DFT results

formula & space group & system & functional & remark & result & lab value \\
\hline
SnSiO3 & R-3, rhombohedral & neutral vacant oxygen site (Va(O)), 30-atom supercell, elemental reference states & r²SCAN & - & ΔE_f 5.8 eV & - \\
(1 1 0)-oriented D03 Ta3W surface & Fm-3m, cubic & 9.2 Å thin film & MGGAC & - & electronic DOS in a window of about ±0.2 eV centered on the Fermi energy 1.008 states/eV per atom & - \\
(1 1 0)-oriented Ta5Mo4 surface & I4/mmm, tetragonal & 13.6 Å thin film & PBEsol & - & electronic DOS in a window of about ±0.2 eV centered on the Fermi energy 0.799 states/eV per atom & - \\
(1 0 0)-oriented neodymium oxide bromide surface & P4/nmm, tetragonal & 4.0 Å thin film & r²SCAN & - & ionization energy 6.2 eV & - \\
W3Se2Te4 & P-6m2, hexagonal & iodine on the selenium site (I(Se)), substitution level 1/8 & HSE06 & doubtful & net spin magnetization integrated over the cell 0.500 μB; largest local magnetic moment (spin contribution) 0.192 μB & - \\
Y8As3Te4Se & R-3m, rhombohedral & zirconium on the yttrium site (Zr(Y)) (next to 3 As and 3 Te), substitution level 1/16 & r²SCAN & - & cell parameter a 8.364 Å; lattice parameter c 21.12 Å; mean dopant-site bond length (CN = 6) 2.946 Å; relative change in mean atomic volume -0.928 % & - \\
Sr3FeN3 & P63/m, hexagonal & yttrium on the strontium site (Y(Sr)), substitution level 1/12 & r²SCAN & - & electronic DOS in a window of about ±0.4 eV centered on the Fermi energy 0.167 states/eV per atom; spin polarization around the Fermi energy -16.62 %; net spin magnetization integrated over the cell 0.996 μB; largest local magnetic moment (spin contribution) 2.789 μB & - \\
(0 1 0)-oriented LaYCo2 surface & Amm2, orthorhombic & 6.0 Å thin film & optB86b-vdW & - & electronic DOS in a window of about ±0.2 eV centered on the Fermi energy 1.251 states/eV per atom & - \\
Pt3TeSe3S2 & Cm, monoclinic & - & TM & doubtful: it includes the strain energy of another functional's geometry & mixing enthalpy with respect to Cm Pt3TeS5 and Cm Pt3TeSe5 6.708 meV/atom & - \\
HgInPSe & R3m & - & HSE06 & - & ΔE_f -0.3 eV per atom & - \\
MgScAu4Zn2 & R-3m, rhombohedral & neutral gold-on-zinc antisite defect (Au(Zn)), calculated in a cell of 32 atoms & HSE06 & - & electronic DOS in a window of about ±0.4 eV centered on the Fermi energy 0.268 states/eV per atom & - \\
ScTlGeBr6 & P312 & (11-20) surface, 14.0 Å film & HSE06 & - & surface energy σ 0.1 J/m2 & - \\
TaNb2Mo13 & P4/mmm, tetragonal & - & r²SCAN & - & volume per atom 16 Å³ per atom & - \\
Cs2KCrBr6 & Fm-3m & (110) surface, 11.8 Å film & PBEsol & - & surface energy σ 0.2 J/m2 & - \\
WRh3 & Pmmn & (100) surface, 4.3 Å film & r²SCAN & - & electronic DOS in a window of about ±0.2 eV centered on the Fermi energy 1.282 states/eV per atom & - \\
MgCd3Se4 & P-43m & - & r²SCAN & - & volume per atom 28 Å³ per atom & - \\
CaSc2Zn9 & C2/m & neutral Zn vacancy (site 1 of 4), 36-atom cell & r²SCAN & - & electronic DOS in a window of about ±0.4 eV centered on the Fermi energy 0.558 states/eV per atom & - \\
Ga6Al2P4Sb3As & Cm & - & PBEsol+D3(BJ) & - & theoretical E_g 0.2 eV & - \\
(1 1 0)-oriented TiPt2Cu surface & P4/mmm, tetragonal & 4.6 Å thin film & r²SCAN & - & mean nearest-neighbour (NN) spacing 2.560 Å; slab thickness between the outermost nuclei 2.474 Å; shortest interatomic contact 2.536 Å & - \\
(1 0 0)-oriented CaZn2Si2 surface & I4/mmm, tetragonal & 6.3 Å thin film & r²SCAN & - & theoretical E_g 0.0 eV & - \\
Ta2Nb4CN5 & P-6m2, hexagonal & neutral vacant carbon site (Va(C)), 48-atom supercell, elemental reference states & PBEsol & - & ΔE_f 2.2 eV & - \\
magnesium molybdate & P4/nbm, tetragonal & - & HSE06 & - & density ρ 4.761 g/cm^3; mean nearest-neighbour (NN) spacing 1.860 Å; cell parameter a 5.192 Å; lattice parameter c 4.768 Å; average bond length from Mg to its 8 closest atoms 2.259 Å & - \\
Cu3Au-type CrPt3 & - & - & HISS & - & net magnetization 0.7 Bohr magnetons per atom & saturation moment per atom = 0.63 μB (spontaneous magnetization) \\
IrAlO4 & Cmmm, orthorhombic & - & HSE06 & doubtful: it includes the strain energy of another functional's geometry & ΔE_f -1.6 eV per atom & - \\
MgCuVO4 & Cmcm & Zr substituting for V, 1 in 4 & r²SCAN & - & cell parameter a 5.749 Å; unit-cell edge length b 8.690 Å; lattice parameter c 6.383 Å; mean dopant-site bond length (CN = 4) 1.955 Å; relative change in mean atomic volume 3.872 % & - \\
Cs2SrZn2Se4 & C2/m, monoclinic & - & HSE06 & - & theoretical E_g 2.8 eV & - \\
full-Heusler Co2FeAl & - & manganese on the cobalt site (Mn(Co)), substitution level 1/16 & r²SCAN+rVV10 & - & energy of substitution 0.6 eV & - \\
Mn5FeCo4 & P4/mmm, tetragonal & - & PBEsol+SOC & - & theoretical E_g 0.0 eV & - \\
GdCu2In & - & (110) film, about 9 Å thick, with Hf for the outermost Gd & PBEsol & - & mean nearest-neighbour (NN) spacing 2.713 Å; vertical height h between the lowest and highest atoms 7.004 Å; distance from a substituted site to the nearest host atom in the film 2.601 Å & - \\
Ca4N2Se & Cmcm, orthorhombic & bromine on the selenium site (Br(Se)), substitution level 1/4 & DD-RSH-CAM & doubtful & net spin magnetization integrated over the cell 0.500 μB; largest local magnetic moment (spin contribution) 0.039 μB & - \\
(0 1 0)-oriented iridium diphosphide surface & P21/c, monoclinic & 14.5 Å thin film & rev-vdW-DF2 & doubtful: it includes the strain energy of another functional's geometry & surface energy σ 2.1 J/m2 & - \\
pyrite-type palladium diselenide & - & manganese on the palladium site (Mn(Pd)), substitution level 1/8 & MS2 & doubtful: it includes the strain energy of another functional's geometry & energy of substitution -0.6 eV & - \\